Relaxed structures from a DFT study of Bi on Ti's site in SrTiO3 (Pm-3m)

They can include metastable forms and reference structures, such as a clean host or a free molecule. Learned potentials proposed many of the starting structures, and made any amorphous part.

A periodic cell (BiO36Sr12Ti11, charge +1), relaxed in r2SCAN:
60
Lattice="3.9067 7.8133 3.9067 3.9067 3.9067 -7.8133 -3.9067 7.8133 -3.9067" pbc="T T T"
O 0.01 9.864 -9.703
O 2.053 9.867 -7.834
Sr -0.048 11.664 -7.793
O 1.773 13.462 -7.75
Sr 3.943 15.662 -7.761
O 3.839 5.65 -6.064
O 2.081 7.802 -5.963
O 0.019 9.651 -5.997
O 3.907 13.569 -5.988
O 2.054 15.614 -5.978
Ti 1.897 5.858 -5.88
Ti -1.951 9.742 -5.933
Ti 1.952 9.777 -5.859
O 0.006 5.972 -5.79
O -2.042 7.809 -5.759
O 3.906 9.909 -5.79
Ti 1.97 13.682 -5.805
O 5.757 15.613 -5.764
O 5.668 7.883 -5.662
O 1.858 11.707 -5.734
Sr 0.061 7.777 -3.971
O -1.761 9.961 -3.985
O 2.053 5.957 -3.924
Sr 3.858 7.833 -3.858
O 1.866 9.652 -3.905
O 5.94 9.896 -3.907
Sr 3.906 11.72 -3.913
Sr 0.061 11.76 -3.943
O 5.73 13.568 -3.93
O 2.052 13.769 -3.909
Sr 3.908 15.613 -3.911
O -1.745 7.729 -2.161
O 2.059 3.901 -2.095
O 2.101 11.721 -2.073
O 0.013 5.702 -2.037
Ti 1.972 5.831 -1.97
O 3.916 9.637 -2.039
Bi -1.948 9.761 -1.962
Ti 2.025 9.751 -1.95
Ti 5.894 9.782 -2.002
O 0.003 13.561 -2.033
Ti -1.917 5.802 -1.94
O 1.839 7.807 -1.865
Ti 1.937 13.641 -1.925
O 0.012 2.039 -1.844
O 3.9 5.957 -1.831
O 0.081 9.96 -1.766
O 5.727 11.702 -1.85
Sr -0.026 3.919 -0.034
O 1.864 5.74 0.007
Sr 0.041 7.782 0.017
Sr 3.921 7.811 -0.015
O 5.776 9.654 -0.013
O 2.095 9.855 0.006
Sr 3.922 11.702 -0.01
O 1.888 13.532 -0.015
O 2.069 7.81 1.841
Ti 1.932 5.902 1.921
Ti 1.963 9.757 1.945
Sr 3.888 7.763 3.836

A periodic cell (BiO36Sr12Ti11, charge -1), relaxed in r2SCAN:
60
Lattice="3.9067 7.8133 3.9067 3.9067 3.9067 -7.8133 -3.9067 7.8133 -3.9067" pbc="T T T"
Ti 1.942 9.744 -9.76
O -0.012 9.81 -9.657
O 1.88 7.792 -9.627
Sr 3.79 7.869 -7.852
O 2.122 9.895 -7.831
Sr -0.11 11.673 -7.848
Sr 3.914 11.691 -7.789
O 1.714 13.328 -7.665
Sr 3.935 15.686 -7.745
O 0.046 9.696 -6.184
O 3.688 5.643 -6.074
O 2.014 7.811 -5.972
O 3.902 13.623 -6.039
O 1.999 15.616 -6.039
Ti 1.868 5.861 -5.911
Ti -1.979 9.794 -5.916
Ti 1.89 9.794 -5.88
Ti 5.805 9.807 -5.86
Ti 1.931 13.697 -5.869
O -2.024 7.8 -5.769
O 1.777 3.9 -5.653
O -0.057 5.928 -5.74
O 3.885 9.877 -5.738
O 1.897 11.686 -5.639
O 5.786 8.055 -5.345
O -1.47 9.881 -4.152
Sr 0.001 7.757 -3.975
Sr 0.06 11.831 -3.959
Sr -0.012 3.944 -3.905
O 2.031 6.005 -3.889
Sr 3.79 7.848 -3.864
O 1.755 9.596 -3.884
O 5.953 10.105 -3.859
Sr 3.868 11.733 -3.916
O 5.621 13.558 -3.918
O 2.061 13.785 -3.904
Sr 3.861 15.614 -3.942
O -1.845 7.659 -2.215
O 2.016 3.904 -2.146
O 3.905 9.648 -2.105
O 2.025 11.704 -2.115
O -0.008 13.637 -2.059
O 0.008 5.733 -2.046
Ti 1.932 5.87 -1.97
Bi -1.952 9.832 -1.994
Ti 1.967 9.795 -1.961
Ti 5.821 9.811 -1.997
Ti 1.914 13.691 -1.957
O 3.88 5.922 -1.774
O 1.898 7.777 -1.781
O 0.025 2.025 -1.694
O 0.184 9.81 -1.514
O 1.814 5.639 0.041
Sr 3.895 7.827 -0.022
O 5.706 9.617 -0.037
O 1.851 13.482 -0.021
O 2.242 9.904 0.053
O 2.025 7.856 1.798
Ti 1.944 9.764 1.92
Sr 3.899 7.787 3.838

A periodic cell (BiO36Sr12Ti11, atomic moments summing to 1 μB), relaxed in r2SCAN with forces of up to 0.10 eV/Å left:
60
Lattice="3.9067 7.8133 3.9067 3.9067 3.9067 -7.8133 -3.9067 7.8133 -3.9067" pbc="T T T"
O -0.008 9.742 -9.656
O 1.929 7.792 -9.625
Sr 3.855 7.855 -7.855
O 2.086 9.929 -7.837
Sr -0.079 11.634 -7.797
Sr 3.947 15.651 -7.755
O 1.651 13.407 -7.679
O 3.761 5.869 -6.196
O 0.018 9.758 -6.061
O 3.895 13.656 -6.057
O 1.937 7.831 -6.002
O 1.957 15.617 -6.013
Ti 1.893 5.857 -5.88
Ti -1.971 9.76 -5.901
Ti 5.83 9.806 -5.882
Ti 1.919 9.773 -5.844
Ti 1.971 13.676 -5.82
O 1.921 3.916 -5.698
O -0.02 5.891 -5.734
O -1.959 7.823 -5.707
O 3.899 9.8 -5.747
O 1.953 11.703 -5.656
O -0.02 13.681 -5.658
O 5.873 7.956 -5.519
O -1.657 10.035 -4.043
Sr 0.018 3.916 -3.917
O 2.094 6.016 -3.921
Sr 0.035 7.769 -3.946
Sr 3.872 7.856 -3.867
O 1.812 9.611 -3.893
O 5.951 9.987 -3.881
Sr 3.889 11.708 -3.896
Sr 0.077 11.802 -3.922
O 5.626 13.544 -3.936
O 2.081 13.804 -3.896
Sr 3.895 15.62 -3.897
O -1.969 7.671 -2.296
O 1.951 3.924 -2.159
O 0.005 5.827 -2.067
O 3.925 9.735 -2.08
O 1.984 11.711 -2.117
O 0.007 13.697 -2.065
Ti 1.986 5.849 -1.97
Bi -1.953 9.768 -1.954
Ti 5.882 9.773 -1.99
Ti -1.925 5.819 -1.931
Ti 2.012 9.765 -1.933
Ti 1.931 13.664 -1.917
O 0.009 1.969 -1.758
O 1.969 7.795 -1.813
O 0.144 9.758 -1.619
O 1.819 5.698 0.024
Sr 0.053 7.771 0.04
Sr 3.917 7.817 -0.01
O 5.73 9.635 -0.011
O 2.186 9.895 0.028
O 1.86 13.452 -0.026
O 1.976 7.832 1.811
Ti 1.953 9.766 1.953
Sr 3.864 7.786 3.847

A periodic cell (BiO78Sr26Ti25, charge +1), relaxed in r2SCAN:
130
Lattice="11.72 3.9067 0 0 11.72 -3.9067 3.9067 0 11.72" pbc="T T T"
O 5.747 13.625 -3.901
O 2.181 11.644 -2.161
O 3.909 9.6 -1.999
Ti 9.76 9.774 -1.963
O 9.873 11.72 -2.013
O 7.808 13.518 -2.048
Ti 9.781 13.681 -1.96
Ti 1.96 9.693 -1.945
Ti 5.85 9.777 -1.945
O 7.81 9.874 -1.904
O 5.716 11.724 -1.895
O 11.716 13.802 -1.888
O 1.83 7.811 -1.83
O 2.142 2.177 -0.077
Sr 7.811 3.9 -0.022
Sr 3.974 3.969 -0.044
O 1.889 5.735 0.009
O 9.617 5.795 -0.007
O 5.941 5.919 0.004
Sr 3.925 7.82 0.003
Sr 7.802 7.827 0.005
Sr 11.677 7.846 -0.024
O 5.806 9.709 0.002
O 9.813 9.823 0.006
O 2.007 9.891 -0.002
Sr 3.94 11.684 0.033
Sr 7.821 11.705 0.002
Sr 11.69 11.714 0.003
O 9.678 13.617 0.003
O 11.635 5.629 1.752
O 2.065 7.815 1.837
Ti 5.927 1.954 1.94
O 6.036 3.915 1.888
O 3.902 5.73 1.893
Ti 1.937 5.93 1.95
O 9.902 7.809 1.904
O 7.809 9.657 1.913
O 5.944 11.719 1.878
O 11.716 13.574 1.873
Bi 1.948 1.953 1.958
O 9.581 3.898 2.024
Ti 5.835 5.851 1.964
Ti 9.691 5.856 1.974
O 5.744 7.813 2.022
Ti 1.942 9.798 1.952
Ti 5.86 9.756 1.97
Ti 9.77 9.755 1.955
O 3.899 9.864 2.013
O 11.709 9.934 2.007
O 9.643 11.72 2.014
Ti 9.745 13.652 1.966
O 7.81 6.014 2.054
O 3.982 2.181 2.16
O 1.718 3.982 2.167
O 6.002 2.018 3.919
Sr 7.806 3.913 3.936
O 5.785 5.783 3.908
O 9.868 5.906 3.908
O 2.016 6.004 3.916
Sr 3.906 7.835 3.916
Sr 7.802 7.828 3.929
O 9.716 9.707 3.912
O 5.909 9.851 3.91
Sr 3.895 11.701 3.912
Sr 7.805 11.701 3.893
Sr 11.697 11.727 3.917
O 13.598 13.547 3.913
O 9.875 13.722 3.908
O 1.754 1.731 3.99
Sr 11.644 3.845 3.956
Sr 3.939 3.979 3.975
Sr 11.658 7.846 3.99
O 3.898 1.877 5.746
Ti 5.859 1.946 5.827
O 9.835 3.905 5.817
O 7.811 5.798 5.785
O 5.919 7.812 5.751
O 13.732 7.808 5.754
O 3.902 9.706 5.8
O 11.717 9.704 5.813
O 9.827 11.719 5.815
Ti 9.744 13.679 5.848
O 3.903 5.92 5.927
Ti 5.876 5.87 5.873
Ti 9.78 5.854 5.881
Ti 13.676 5.868 5.936
O 9.696 7.814 5.913
Ti 5.849 9.752 5.874
O 7.807 9.829 5.914
Ti 9.763 9.765 5.865
Ti 13.679 9.777 5.851
O 11.714 13.736 5.942
Ti 13.649 13.662 5.852
O 7.809 2.037 5.987
O 5.785 3.908 5.952
O 13.587 3.894 6.022
O 11.71 5.936 6.009
O 5.794 11.724 5.975
O 13.606 11.72 5.974
Sr 7.868 11.681 7.737
O 5.737 1.849 7.812
Sr 3.911 3.922 7.816
Sr 7.821 3.915 7.801
Sr 11.703 3.896 7.832
O 9.65 5.811 7.819
O 5.928 5.987 7.814
O 13.788 5.961 7.82
Sr 3.897 7.791 7.81
Sr 7.827 7.808 7.811
Sr 11.723 7.832 7.837
O 5.789 9.621 7.811
O 13.616 9.684 7.818
O 9.81 9.826 7.817
Sr 11.724 11.703 7.797
O 13.738 13.75 7.818
Sr 15.585 15.55 7.752
O 7.814 1.879 9.624
O 5.936 3.917 9.61
O 11.717 5.774 9.648
Ti 5.849 1.938 9.696
O 13.741 3.904 9.681
O 3.906 5.762 9.714
O 9.881 7.813 9.715
O 9.692 3.909 9.819
Ti 5.863 5.825 9.773
Ti 9.781 5.883 9.762
Ti 13.67 5.863 9.806
O 13.581 7.812 9.848
O 3.907 2.027 9.888
O 7.809 5.959 9.854

A periodic cell (BiO78Sr26Ti25, charge -1), relaxed in r2SCAN:
130
Lattice="11.72 3.9067 0 0 11.72 -3.9067 3.9067 0 11.72" pbc="T T T"
O 5.669 13.592 -3.895
O 2.098 11.526 -2.24
O 7.819 13.516 -2.093
O 3.913 9.582 -2.014
Ti 9.736 9.764 -1.969
O 9.826 11.69 -2.022
Ti 9.727 13.674 -1.95
Ti 1.932 9.712 -1.924
Ti 5.824 9.769 -1.933
O 7.804 9.796 -1.855
O 5.789 11.679 -1.868
O 11.701 13.715 -1.833
O 1.862 7.752 -1.749
O 2.415 2.114 -0.229
Sr 7.787 3.875 -0.006
Sr 4.008 4.001 -0.046
O 1.853 5.619 0.036
O 9.48 5.77 0.002
O 5.961 5.924 0.007
Sr 3.905 7.82 0.015
Sr 7.784 7.82 0.012
Sr 11.609 7.854 -0.039
O 5.766 9.658 0.011
O 9.836 9.839 0.027
O 2.039 9.931 0.014
Sr 3.921 11.688 0.046
Sr 7.804 11.697 0.001
Sr 11.669 11.715 0.017
O 9.638 13.571 0.03
O 11.487 5.619 1.681
O 2.011 7.847 1.803
O 11.719 13.618 1.835
Bi 1.942 1.988 1.943
O 5.969 3.902 1.869
O 3.901 5.819 1.867
O 9.831 7.807 1.894
O 7.805 9.696 1.889
O 5.913 11.705 1.851
Ti 5.885 1.955 1.958
Ti 9.685 5.847 1.953
Ti 1.931 5.905 1.951
Ti 5.843 5.861 1.973
O 5.784 7.812 2.046
Ti 1.92 9.78 1.967
Ti 5.843 9.759 1.978
Ti 9.755 9.759 1.958
O 11.69 9.9 2.036
Ti 9.725 13.652 1.989
O 9.559 3.865 2.09
O 7.755 5.96 2.122
O 3.902 9.825 2.059
O 9.674 11.717 2.066
O 4.095 2.012 2.389
O 1.85 4.145 2.468
Sr 11.6 3.828 3.935
Sr 7.797 3.93 3.948
O 5.737 5.751 3.921
O 9.878 5.927 3.94
Sr 3.914 7.848 3.907
Sr 7.793 7.822 3.925
O 9.681 9.67 3.928
O 5.933 9.845 3.91
Sr 3.884 11.694 3.928
Sr 7.773 11.684 3.891
Sr 11.676 11.718 3.92
O 13.559 13.484 3.95
O 9.985 13.737 3.913
O 6.152 2.02 3.957
Sr 3.937 3.973 3.985
O 2.025 6.184 3.984
Sr 11.632 7.846 4.012
O 1.678 1.61 4.107
O 3.904 1.913 5.702
O 5.895 7.791 5.703
O 13.694 7.811 5.73
Ti 5.851 1.944 5.846
O 9.796 3.9 5.804
O 7.798 5.819 5.773
O 3.897 9.708 5.779
O 11.707 9.721 5.811
Ti 13.664 9.793 5.835
O 9.799 11.703 5.807
Ti 9.708 13.67 5.835
Ti 9.769 5.849 5.884
Ti 5.859 5.879 5.877
Ti 13.657 5.851 5.905
Ti 5.826 9.746 5.892
Ti 9.743 9.758 5.877
Ti 13.621 13.641 5.874
O 5.816 3.904 5.975
O 3.894 5.883 5.98
O 9.717 7.804 5.958
O 7.804 9.782 5.952
O 5.814 11.682 5.975
O 11.716 13.694 6.018
O 7.826 2.001 6.084
O 13.636 3.875 6.144
O 11.688 5.912 6.112
O 13.622 11.722 6.11
O 5.679 1.803 7.786
Sr 3.899 3.92 7.805
Sr 7.798 3.919 7.806
Sr 11.703 3.892 7.84
O 9.586 5.769 7.835
O 5.939 6.01 7.826
Sr 3.872 7.782 7.838
Sr 7.814 7.797 7.82
Sr 11.719 7.828 7.841
O 5.757 9.509 7.803
O 13.586 9.63 7.85
O 9.831 9.825 7.827
Sr 7.836 11.668 7.75
Sr 11.688 11.692 7.816
O 13.783 13.785 7.848
Sr 15.587 15.526 7.768
O 13.841 5.983 7.873
O 7.855 1.887 9.449
O 5.882 3.899 9.549
O 11.702 5.785 9.597
Ti 5.833 1.955 9.723
O 13.713 3.891 9.686
O 3.896 5.767 9.716
O 9.85 7.783 9.692
Ti 5.843 5.834 9.781
Ti 13.647 5.848 9.791
Ti 9.773 5.878 9.755
O 9.721 3.892 9.851
O 7.798 5.897 9.901
O 13.611 7.793 9.916
O 3.907 1.975 10.002

A periodic cell (BiO36Sr12Ti11, charge +1), relaxed in r2SCAN with forces of up to 0.36 eV/Å left:
60
Lattice="3.9067 7.8133 3.9067 3.9067 3.9067 -7.8133 -3.9067 7.8133 -3.9067" pbc="T T T"
Ti 1.972 9.714 -9.746
Sr -0.006 7.806 -7.796
O 1.969 9.745 -7.819
Sr -0.035 11.69 -7.772
Sr 3.936 11.693 -7.782
Sr 3.939 15.641 -7.778
O 1.928 13.662 -7.745
O 3.835 5.85 -5.887
O -0.006 5.882 -5.855
Ti 1.88 5.855 -5.863
O 1.948 7.815 -5.857
Ti -1.958 9.762 -5.931
O 0.004 9.771 -5.895
Ti 1.945 9.765 -5.855
O 3.91 9.797 -5.86
Ti 5.838 9.818 -5.881
O 3.909 13.667 -5.867
Ti 5.858 13.671 -5.86
O 5.849 15.621 -5.861
O 3.903 17.565 -5.856
O 5.863 7.885 -5.838
O 1.943 11.716 -5.84
O -0.004 13.672 -5.825
Ti 1.954 13.674 -5.79
O 1.954 15.629 -5.842
O -1.932 9.78 -3.977
Sr 0.03 11.747 -3.951
Sr 0.014 3.9 -3.915
O 1.943 5.875 -3.905
Sr 0.038 7.785 -3.943
Sr 3.862 7.841 -3.872
O 1.964 9.754 -3.909
O 5.868 9.793 -3.903
Sr 3.894 11.725 -3.899
O 1.967 13.661 -3.902
O 5.836 13.671 -3.914
O 1.964 3.91 -1.974
O -0.004 5.825 -1.955
Ti 1.958 5.857 -1.958
O -1.951 7.74 -1.975
O 1.957 7.81 -1.957
O 3.911 9.742 -1.957
Bi -1.955 9.764 -1.956
Ti 5.895 9.767 -1.99
O 1.983 11.723 -1.966
O 0.004 13.687 -1.959
O 1.952 15.626 -1.973
O -0.004 1.961 -1.949
O 0.069 9.78 -1.93
Ti 2.023 9.768 -1.949
O 5.829 11.718 -1.942
Ti 1.917 13.674 -1.916
Sr -0.032 3.931 -0.031
O 1.937 5.88 0.005
Sr 3.91 7.818 -0.013
O 1.975 9.769 0.005
O 5.847 9.777 -0.005
O 1.944 13.643 -0.003
O 1.963 7.817 1.954
Sr 3.873 7.797 3.872

A periodic cell (BiO36Sr12Ti11, charge +1), relaxed in HSE06:
60
Lattice="3.9067 7.8133 3.9067 3.9067 3.9067 -7.8133 -3.9067 7.8133 -3.9067" pbc="T T T"
O 0.003 9.837 -9.718
O 2.034 9.838 -7.838
Sr -0.038 11.674 -7.786
O 1.824 13.496 -7.757
Sr 3.945 15.649 -7.771
O 3.846 5.689 -6.009
O 0.021 9.677 -5.969
O 3.91 13.587 -5.952
O 2.033 15.612 -5.952
Ti 1.89 5.866 -5.88
O 2.05 7.8 -5.948
Ti -1.953 9.733 -5.939
Ti 1.948 9.781 -5.85
O 0.012 5.95 -5.812
O -2.021 7.811 -5.785
O 3.912 9.88 -5.809
O 1.875 11.701 -5.759
Ti 1.973 13.69 -5.798
O 5.778 15.615 -5.785
O 5.714 7.879 -5.696
Sr 0.054 7.775 -3.961
O -1.811 9.928 -3.98
Sr 0.051 11.749 -3.952
O 2.021 5.947 -3.917
Sr 3.867 7.836 -3.87
O 1.898 9.664 -3.912
O 5.925 9.873 -3.898
Sr 3.903 11.723 -3.914
O 5.767 13.584 -3.928
O 2.028 13.746 -3.92
Sr 3.908 15.617 -3.905
O 2.044 3.908 -2.071
O -1.794 7.732 -2.131
O 2.076 11.722 -2.056
O 0.006 5.729 -2.019
Ti 1.977 5.829 -1.981
Ti 2.031 9.743 -1.95
O 3.908 9.659 -2.017
Bi -1.948 9.76 -1.963
Ti 5.905 9.79 -2.009
O 0.009 13.587 -2.017
O 0.007 2.024 -1.878
Ti -1.913 5.798 -1.93
O 3.898 5.932 -1.862
O 1.869 7.81 -1.882
O 5.75 11.701 -1.867
Ti 1.925 13.633 -1.915
O 0.074 9.92 -1.82
Sr -0.022 3.92 -0.033
O 1.886 5.773 0.01
Sr 0.04 7.782 0.019
Sr 3.921 7.806 -0.019
O 5.797 9.676 -0.002
O 2.058 9.839 0.006
Sr 3.925 11.7 -0.01
O 1.902 13.55 -0.023
Ti 1.929 5.905 1.912
O 2.049 7.807 1.864
Ti 1.964 9.758 1.945
Sr 3.885 7.776 3.849

A periodic cell (BiO36Sr12Ti11, charge -1), relaxed in HSE06:
60
Lattice="3.9067 7.8133 3.9067 3.9067 3.9067 -7.8133 -3.9067 7.8133 -3.9067" pbc="T T T"
Ti 1.937 9.746 -9.764
O -0.009 9.808 -9.662
O 1.882 7.79 -9.636
Sr 3.787 7.879 -7.864
O 2.118 9.88 -7.832
Sr -0.112 11.678 -7.839
Sr 3.921 11.691 -7.787
O 1.719 13.339 -7.65
Sr 3.932 15.69 -7.749
O 0.055 9.698 -6.164
O 3.681 5.631 -6.057
O 2.01 7.808 -5.966
O 3.903 13.624 -6.024
O 1.998 15.606 -6.022
Ti 1.875 5.871 -5.92
Ti -1.988 9.8 -5.908
Ti 1.886 9.802 -5.884
Ti 5.8 9.801 -5.865
Ti 1.929 13.705 -5.867
O -2.019 7.796 -5.775
O 1.77 3.894 -5.663
O -0.056 5.927 -5.742
O 3.89 9.881 -5.747
O 1.894 11.677 -5.647
O 5.789 8.058 -5.382
O -1.493 9.887 -4.156
Sr 0.007 7.763 -3.981
Sr 0.058 11.835 -3.965
Sr -0.015 3.946 -3.907
O 2.024 6.007 -3.883
Sr 3.795 7.857 -3.866
O 1.78 9.6 -3.883
Sr 3.87 11.738 -3.922
O 5.63 13.568 -3.913
O 2.052 13.768 -3.9
Sr 3.854 15.621 -3.94
O 5.949 10.077 -3.85
O -1.832 7.644 -2.208
O 2.016 3.902 -2.143
O 3.909 9.644 -2.09
O 2.031 11.698 -2.105
O 0.012 5.726 -2.038
Ti 1.932 5.876 -1.981
Bi -1.954 9.812 -1.984
Ti 1.965 9.802 -1.966
Ti 5.816 9.823 -1.991
O -0.002 13.646 -2.05
Ti 1.916 13.698 -1.954
O 3.88 5.913 -1.775
O 1.908 7.772 -1.793
O 0.026 2.022 -1.714
O 0.192 9.806 -1.537
O 1.817 5.667 0.044
Sr 3.895 7.828 -0.023
O 5.723 9.623 -0.034
O 1.849 13.482 -0.022
O 2.226 9.895 0.056
O 2.026 7.861 1.821
Ti 1.936 9.763 1.913
Sr 3.881 7.782 3.833

A periodic cell (BiO36Sr12Ti11, net moment 1 μB), relaxed in HSE06:
60
Lattice="3.9067 7.8133 3.9067 3.9067 3.9067 -7.8133 -3.9067 7.8133 -3.9067" pbc="T T T"
O -0.013 9.741 -9.666
O 1.934 7.794 -9.645
Sr 3.852 7.856 -7.857
O 2.08 9.904 -7.841
Sr -0.078 11.639 -7.784
Sr 3.951 15.659 -7.759
O 1.674 13.426 -7.675
O 3.757 5.866 -6.157
O 0.027 9.763 -6.051
O 1.931 7.83 -5.988
O 3.893 13.661 -6.037
O 1.95 15.618 -5.995
Ti 1.896 5.855 -5.877
Ti -1.967 9.758 -5.899
Ti 5.83 9.802 -5.882
Ti 1.921 9.772 -5.844
O 3.902 9.805 -5.757
Ti 1.967 13.678 -5.822
O 1.917 3.914 -5.708
O -0.016 5.888 -5.745
O -1.952 7.822 -5.725
O 1.946 11.701 -5.674
O -0.029 13.677 -5.669
O 5.868 7.959 -5.555
Sr 0.043 7.764 -3.951
O -1.678 10.015 -4.046
Sr 0.018 3.911 -3.913
O 2.074 6.006 -3.914
Sr 3.863 7.861 -3.863
O 1.832 9.621 -3.9
O 5.949 9.969 -3.873
Sr 3.888 11.713 -3.901
Sr 0.075 11.797 -3.935
O 5.647 13.554 -3.936
O 2.067 13.79 -3.903
Sr 3.895 15.62 -3.9
O -1.963 7.667 -2.259
O 1.959 3.926 -2.14
O 0.002 5.821 -2.057
O 3.921 9.739 -2.069
O 1.989 11.713 -2.106
O 0.012 13.698 -2.055
Ti 1.985 5.851 -1.969
Bi -1.954 9.767 -1.954
Ti 5.881 9.774 -1.989
Ti -1.924 5.823 -1.932
Ti 2.009 9.768 -1.936
Ti 1.931 13.662 -1.918
O 0.012 1.964 -1.778
O 1.974 7.796 -1.827
O 0.147 9.76 -1.657
O 1.824 5.723 0.027
Sr 0.055 7.77 0.043
Sr 3.917 7.818 -0.007
O 5.744 9.649 -0.004
O 2.165 9.885 0.028
O 1.863 13.47 -0.034
O 1.971 7.831 1.83
Ti 1.953 9.765 1.953
Sr 3.86 7.778 3.85

A periodic cell (BiO36Sr12Ti11, charge +1), relaxed in DD-RSH-CAM with forces of up to 0.17 eV/Å left:
60
Lattice="3.9067 7.8133 3.9067 3.9067 3.9067 -7.8133 -3.9067 7.8133 -3.9067" pbc="T T T"
O 0.002 9.819 -9.728
O 2.021 9.818 -7.837
Sr -0.037 11.677 -7.78
O 1.846 13.523 -7.76
O 3.848 5.715 -5.985
O 0.02 9.694 -5.954
Ti 1.893 5.862 -5.879
O 2.029 7.799 -5.932
Ti -1.952 9.737 -5.937
Ti 1.951 9.776 -5.853
O 3.911 13.602 -5.936
O 2.018 15.611 -5.935
O 0.012 5.933 -5.822
O -2.006 7.811 -5.803
O 3.914 9.86 -5.82
O 1.889 11.7 -5.777
Ti 1.971 13.687 -5.8
O 5.794 15.614 -5.801
O 5.74 7.878 -5.722
Sr 0.053 7.772 -3.959
O -1.831 9.901 -3.978
Sr 0.049 11.747 -3.957
O 2.006 5.932 -3.915
Sr 3.868 7.838 -3.873
O 1.912 9.679 -3.913
O 5.916 9.855 -3.897
Sr 3.903 11.721 -3.914
O 5.784 13.6 -3.926
O 2.015 13.729 -3.92
Sr 3.909 15.618 -3.905
O 2.03 3.909 -2.053
O -1.819 7.734 -2.104
O 0.004 5.749 -2.008
Ti 1.974 5.833 -1.977
Ti 2.029 9.748 -1.951
O 3.908 9.676 -2.007
Bi -1.948 9.76 -1.964
Ti 5.9 9.784 -2.003
O 2.058 11.722 -2.04
O 0.011 13.605 -2.007
O 0.007 2.009 -1.894
Ti -1.919 5.798 -1.936
O 3.899 5.915 -1.877
O 1.889 7.811 -1.898
O 5.768 11.701 -1.883
Ti 1.929 13.639 -1.921
O 0.071 9.893 -1.843
Sr -0.023 3.923 -0.034
O 1.9 5.792 0.01
Sr 0.043 7.778 0.021
Sr 3.919 7.805 -0.02
O 5.81 9.692 -0.002
O 2.042 9.823 0.004
Sr 0.042 11.742 0.038
Sr 3.926 11.702 -0.01
O 1.911 13.569 -0.024
Ti 1.935 5.905 1.918
O 2.033 7.808 1.88
Ti 1.963 9.758 1.945
Sr 3.882 7.777 3.853

A periodic cell (BiO36Sr12Ti11, charge -1), relaxed in DD-RSH-CAM:
60
Lattice="3.9067 7.8133 3.9067 3.9067 3.9067 -7.8133 -3.9067 7.8133 -3.9067" pbc="T T T"
Ti 1.939 9.741 -9.767
O -0.009 9.8 -9.669
O 1.887 7.788 -9.645
Sr 3.789 7.881 -7.866
O 2.109 9.866 -7.831
Sr -0.108 11.68 -7.833
Sr 3.924 11.693 -7.788
Sr 3.929 15.688 -7.754
O 1.733 13.357 -7.642
O 0.055 9.706 -6.15
O 3.672 5.645 -6.043
O 1.999 7.809 -5.957
O 3.903 13.629 -6.01
O 1.993 15.605 -6.008
Ti 1.873 5.867 -5.913
Ti -1.983 9.796 -5.911
Ti 1.894 9.797 -5.883
Ti 5.806 9.808 -5.862
Ti 1.929 13.699 -5.859
O 3.891 9.88 -5.758
O -0.059 5.926 -5.747
O 1.895 11.676 -5.655
O 5.791 8.063 -5.415
O -1.523 9.881 -4.16
Sr 0.007 7.769 -3.981
Sr 0.054 11.827 -3.969
Sr -0.015 3.941 -3.908
O 2.013 6 -3.881
Sr 3.798 7.86 -3.868
O 1.797 9.609 -3.885
O 5.945 10.063 -3.851
Sr 3.871 11.738 -3.922
O 5.64 13.577 -3.911
O 2.043 13.759 -3.896
Sr 3.855 15.624 -3.936
O -1.84 7.635 -2.191
O 2.012 3.903 -2.137
O 3.913 9.651 -2.083
O 2.029 11.698 -2.095
O 0.012 5.729 -2.031
Ti 1.932 5.873 -1.978
Bi -1.956 9.803 -1.976
Ti 1.971 9.799 -1.962
Ti 5.819 9.817 -1.988
O 0 13.655 -2.043
Ti 1.918 13.695 -1.955
O 1.891 15.607 -1.879
O 3.88 5.905 -1.782
O 1.918 7.771 -1.808
O 5.681 11.705 -1.769
O 0.025 2.017 -1.735
O 0.197 9.801 -1.566
O 1.824 5.69 0.042
Sr 3.894 7.828 -0.022
O 5.733 9.634 -0.038
O 1.851 13.489 -0.022
O 2.21 9.885 0.055
O 2.018 7.865 1.832
Ti 1.937 9.765 1.919
Sr 3.875 7.784 3.835

A periodic cell (BiO36Sr12Ti11, net moment 1 μB), relaxed in DD-RSH-CAM:
60
Lattice="3.9067 7.8133 3.9067 3.9067 3.9067 -7.8133 -3.9067 7.8133 -3.9067" pbc="T T T"
O 1.935 7.788 -9.663
O -0.013 9.735 -9.679
Sr 3.856 7.849 -7.853
O 2.068 9.873 -7.838
Sr -0.067 11.651 -7.781
Sr 3.95 15.66 -7.762
O 1.708 13.453 -7.675
O 3.759 5.863 -6.117
O 1.929 7.829 -5.964
O 0.026 9.767 -6.027
O 3.895 13.664 -6.006
O 1.95 15.617 -5.969
Ti 1.895 5.855 -5.878
Ti -1.968 9.759 -5.904
Ti 5.833 9.808 -5.881
O -0.019 5.886 -5.761
O -1.952 7.823 -5.751
Ti 1.926 9.771 -5.843
O 3.905 9.809 -5.775
Ti 1.968 13.677 -5.816
O 1.917 3.913 -5.731
O 1.946 11.701 -5.695
O -0.028 13.673 -5.693
O 5.868 7.961 -5.596
O -1.712 9.988 -4.046
Sr 0.017 3.907 -3.912
O 2.049 5.989 -3.912
Sr 0.041 7.768 -3.946
Sr 3.865 7.857 -3.867
O 1.856 9.638 -3.902
O 5.94 9.946 -3.876
Sr 3.89 11.717 -3.902
Sr 0.066 11.786 -3.939
O 5.673 13.574 -3.931
O 2.051 13.772 -3.899
Sr 3.894 15.621 -3.893
O -1.964 7.664 -2.219
O 1.96 3.926 -2.119
O 3.923 9.741 -2.053
O 1.988 11.714 -2.083
O -0.001 5.817 -2.039
Ti 1.98 5.852 -1.971
Bi -1.954 9.767 -1.954
Ti 5.881 9.774 -1.986
O 0.011 13.704 -2.041
Ti -1.927 5.817 -1.932
O 1.976 7.798 -1.85
Ti 2.01 9.768 -1.935
Ti 1.931 13.662 -1.921
O 0.01 1.962 -1.808
O 0.145 9.764 -1.698
O 1.837 5.753 0.024
Sr 0.05 7.776 0.039
Sr 3.919 7.817 -0.013
O 5.761 9.668 -0.008
O 2.139 9.865 0.024
O 1.871 13.493 -0.031
O 1.97 7.837 1.849
Ti 1.953 9.766 1.953
Sr 3.862 7.777 3.854
